DFT results

* HfGeTe4 (Cmc21), temperature: 300: HSE06+D3 lattice thermal conductivity along c at 300 K by the Boltzmann equation in HSE06 3.05 W/(m K)
* monoclinic Cu2MgSiSeS3 (Cm), temperature: 300: HSE06 lattice thermal conductivity along c at 300 K by the Boltzmann equation in HSE06 4.63 W/(m K)
* Bi2TiO5 (Cmc21), temperature: 300: HSE06 lattice thermal conductivity along c at 300 K by the Boltzmann equation in HSE06 1.89 W/(m K)
* HgIn2S4 (Fd-3m), temperature: 300: HSE06 lattice thermal conductivity along c at 300 K by the Boltzmann equation in HSE06 1.90 W/(m K)
* Sc2TeS2 (Immm), temperature: 300: HSE06 lattice thermal conductivity along c at 300 K by the Boltzmann equation in HSE06 4.73 W/(m K)
* rhombohedral CdHfO3 (R-3), temperature: 300: HSE06 lattice thermal conductivity along c at 300 K by the Boltzmann equation in HSE06 5.03 W/(m K)
* tetragonal Sn2GeO6 (P4_2/mnm), temperature: 300: HSE06 lattice thermal conductivity along c at 300 K by the Boltzmann equation in HSE06 33.43 W/(m K)
* tetragonal AgCuCdSnSe4 (I-4), temperature: 300: HSE06 lattice thermal conductivity along c at 300 K by the Boltzmann equation in HSE06 1.83 W/(m K)
* GaAlAsP (R3m), temperature: 300: HSE06 lattice thermal conductivity along c at 300 K by the Boltzmann equation in HSE06 39.99 W/(m K)
* chalcopyrite ZnSiAs2, temperature: 300: HSE06 lattice thermal conductivity along c at 300 K by the Boltzmann equation in HSE06 20.70 W/(m K) [experimental value: thermal conductivity = 14 W/(m K) (300 K)]
* tetragonal AgZn2AlTe4 (I-42m), temperature: 300: HSE06 lattice thermal conductivity along c at 300 K by the Boltzmann equation in HSE06 4.66 W/(m K)
* orthorhombic Mg2PN3 (Cmc2_1), temperature: 300: HSE06 lattice thermal conductivity along c at 300 K by the Boltzmann equation in HSE06 32.47 W/(m K)